Computed values

perovskite calcium stannate, at the r²SCAN equilibrium geometry by AFQMC, under hydrostatic pressure (remark: in a supercell of 20 atoms, carried to the infinite crystal by the RPA) -> bulk elastic modulus 170 GPa; vs expt.: bulk modulus 163 GPa (high-pressure diffraction)
PbF2 [Fm-3m] by vdW-DF-cx -> bulk elastic modulus 73 GPa; vs expt.: bulk modulus 60.17 GPa (fluorite, 298 K, adiabatic, from single-crystal elastic constants, resonance)
CsCl-type nickel monoaluminide, at the r²SCAN equilibrium geometry by RPA -> bulk elastic modulus 152 GPa; vs expt.: bulk modulus 158 GPa
BaFeSi4O10 [P4/ncc] by vdW-DF2 -> bulk elastic modulus 82 GPa; vs expt.: bulk modulus 62 GPa (gillespite I (tetragonal), single crystal, isothermal, static compression)